compound & space group & system & method & remark & result & measured \\
\hline
Al2TeSe4 & I4/m & - & M08-HX & - & calculated largest eigenvalue gap in the neighborhood of the Fermi level 4.684 eV; calculated E_gap (HOMO-LUMO) 4.684 eV & - \\
silica & P1 & Fe-on-Si substitution (site 4 of 4), 1 in every 8 substituted & HSE06 & doubtful & calculated largest eigenvalue gap in the neighborhood of the Fermi level 2.440 eV & SiO2 (P3221): optical gap = 8.5 eV (the onset of absorption, not the exciton's peak, at 80 K, by optical absorption, on a single crystal) \\
SnGeSi₁₀ & Pmm2 & - & HSE06 & - & calculated largest eigenvalue gap in the neighborhood of the Fermi level 0.836 eV; calculated E_gap (HOMO-LUMO) 0.836 eV & - \\
ordered MoSSe₀.₅Te₀.₅ & R3m & neutral Te-on-Se antisite defect, 24-atom supercell & r2SCANh & - & calculated largest eigenvalue gap in the neighborhood of the Fermi level 1.042 eV; calculated E_gap (HOMO-LUMO) 1.042 eV & - \\
BaCu₂GeS₄ & P3₁21 & - & HSE12 & - & calculated largest eigenvalue gap in the neighborhood of the Fermi level 2.852 eV; calculated E_gap (HOMO-LUMO) 2.852 eV & band gap = 2.47 eV (powder) \\
tetragonal barium titanate & - & Rb-on-Ba substitution, 1 in every 8 substituted & optB88-vdW & - & calculated largest eigenvalue gap in the neighborhood of the Fermi level 1.947 eV; calculated E_gap (HOMO-LUMO) 0.000 eV & undoped BaTiO3 (P4mm): band gap = 3.3 eV \\
ordered KTa₀.₇₅Nb₀.₂₅O₃ & R3̄m & Sr-on-K substitution (site 1 of 2), 1 in every 8 substituted & HSE06 & - & calculated largest eigenvalue gap in the neighborhood of the Fermi level 3.460 eV; calculated E_gap (HOMO-LUMO) 0.000 eV & - \\
CsKAgSb & P2₁/m & neutral Ag-on-K antisite defect, 32-atom supercell & HSE06 & - & calculated largest eigenvalue gap in the neighborhood of the Fermi level 1.401 eV; calculated E_gap (HOMO-LUMO) 1.401 eV & - \\
delafossite YCuO₂ & R3̄m & W-on-Cu substitution, 1 in every 13 substituted & HSE06 & doubtful & calculated largest eigenvalue gap in the neighborhood of the Fermi level 1.406 eV & undoped YCuO2 (phase not stated): optical gap = 3.5 eV \\
potassium pentaselenide & C2/m & - & DSH & - & calculated largest eigenvalue gap in the neighborhood of the Fermi level 1.737 eV; calculated E_gap (HOMO-LUMO) 1.737 eV & - \\
AlBiO₄ & Cmmm & neutral Al-on-Bi antisite defect, 24-atom supercell & PBEsol & doubtful: the moment doesn't fit the electron count, so bands are partly filled on this k-mesh & calculated largest eigenvalue gap in the neighborhood of the Fermi level 2.373 eV; calculated E_gap (HOMO-LUMO) 0.000 eV & - \\
BeCu₂SiTe₄ & I4̄2m & Mn-on-Cu substitution, 1 in every 8 substituted & HSE06 & doubtful: the moment doesn't fit the electron count, so bands are partly filled on this k-mesh & calculated largest eigenvalue gap in the neighborhood of the Fermi level 0.583 eV; calculated E_gap (HOMO-LUMO) 0.000 eV; total spin moment per cell 4.5 μB; maximum local spin moment 4.537 μB & - \\
Y₂NiZnO₆ & R3̄ & - & r2SCAN+rVV10 & - & calculated largest eigenvalue gap in the neighborhood of the Fermi level 1.619 eV; calculated E_gap (HOMO-LUMO) 1.619 eV & - \\
SrCaGa4O8 & Imm2 & neutral Ca interstitial, 28-atom cell & DD-RSH-CAM & - & calculated largest eigenvalue gap in the neighborhood of the Fermi level 5.807 eV; calculated E_gap (HOMO-LUMO) 5.807 eV & - \\
pyrite-type GeN₂ & Pa3̄ & B-on-N substitution, 1 in every 16 substituted & HSE06 & - & calculated largest eigenvalue gap in the neighborhood of the Fermi level 2.216 eV; calculated E_gap (HOMO-LUMO) 0.000 eV & - \\
BaAgI₃ & C2/m & neutral vacancy on the I sublattice (next to 2 Ag), 30-atom supercell & HSE06 & - & calculated largest eigenvalue gap in the neighborhood of the Fermi level 2.755 eV; calculated E_gap (HOMO-LUMO) 0.209 eV; maximum local spin moment 0.115 μB & - \\